Computed values

Formula  Space group  System  Theory  Remark  Result  observed
manganese(III) oxychloride (0 0 1) surface  P2$_{1}$/m  -  r²SCAN+rVV10  -  surface energy σ 0.1 J m-2  -
Zr$_{7}$O$_{11}$N$_{2}$  P1  -  r²SCAN+rVV10  -  volume 12 Å^3/atom  -
ErNiAl  P-62m  -  DFT-r2SCAN  -  volume 17 Å^3/atom  -
K$_{2}$ZnAlF$_{7}$  Imma  -  DFT-r2SCAN  -  crystal density 3.39 g/cm^3; energy relative to competing phases 4 meV atom⁻¹; atomization energy per atom 4.44 eV/atom  -
HfSe3  P21/m  (10-2) surface  r²SCAN+D4  -  surface energy σ 0.3 J m-2  -
CeRuB2(101) surface  No. 62  -  DFT-r2SCAN  on (101), O next to Ce, H to Ce and Ru  r²SCAN co-adsorption energy of adjacent H$_{2}$O fragments -1.13 eV  -
VIr2  P-3m1  -  DFT-r2SCAN  -  crystal density 17.24 g/cm^3; energy relative to competing phases 436 meV atom⁻¹; atomization energy per atom 6.44 eV/atom; density of states at the Fermi level 0.85 per eV per atom  -
Mn$_{2}$HfSe$_{6}$  P$\bar{3}$m1  -  r²SCAN+U  -  volume 24 Å^3/atom  -
α-MgH2  P42/mnm  -  DFT-r2SCAN  -  calculated minimum direct band gap 5.26 eV  -
Pd4GeSb  Pnma  (111) surface  DFT-r2SCAN  -  surface energy σ 1.0 J m-2  -
nitronium hexafluoroarsenate  C2/m  -  DFT-HSE06  -  calculated minimum direct band gap 6.01 eV  -
La3Ir2O10  C2/m  (111) surface  DFT-r2SCAN  -  surface energy σ 0.9 J m-2  -
Sc$_{6}$Mg$_{2}$C (1 1 1) surface  Fm$\bar{3}$m  -  DFT-PBEsol  -  work function Φ 4.0 eV  -
MnW$_{7}$Si$_{16}$O$_{48}$  C2  -  r²SCAN+U  -  maximum magnetic moment on an individual atom 4.04 μB; magnetisation μ$_{0M}$ 0.22 T; ferromagnetic stabilization energy relative to the lowest competing magnetic order 1 meV per magnetic atom  -
Sr$_{3}$Nb$_{4}$O$_{12}$  Im$\bar{3}$m  -  DFT-r2SCAN  -  enthalpy of formation -3.1 eV/atom  -
SrLa$_{8}$Ir$_{5}$  C2/m  -  DFT-r2SCAN  -  enthalpy of formation -0.7 eV/atom  -
ScNbP  Pnma  -  DFT (LDA)  -  enthalpy of formation -1.2 eV/atom  -
ordered HgSe$_{0.5}$S$_{0.5}$  P3$_{1}$21  -  r²SCAN+rVV10  -  ⟨γ⟩_Wulff 0.35 J m-2; area fraction of the dominant facet family in the Wulff shape 47 %; equilibrium crystal shape (ECS) flatness 1; elongation of the equilibrium crystal shape 1.34; Wulff crystal sphericity 0.91; formation energy of a 5 nm nanoparticle -0.170 eV/atom  -
LaW$_{4}$O$_{12}$  Im$\bar{3}$m  -  r²SCAN+U  -  calculated electronic band gap 0.0 eV  -
Gd$_{7}$CoSc$_{8}$O$_{16}$  R$\bar{3}$m  -  DFT-r2SCAN  -  volume 17 Å^3/atom  -
β-PtAl  -  -  DFT-r2SCAN  -  calculated electronic band gap 0.0 eV  PtAl (P213): band gap 0 eV (a metal, no gap)
Ba4Ta2O9  P63/m  -  SCAN  -  crystal density 6.64 g/cm^3  -
2H-tungsten disulfide  -  -  DD-r²SCANH with spin-orbit coupling  -  calculated electronic band gap 1.5 eV  band gap 1.35 eV (layer-type)
BaAuIn$_{2}$ (0 1 0) surface  Cmcm  -  DFT-r2SCAN  -  surface energy σ 0.5 J m-2  -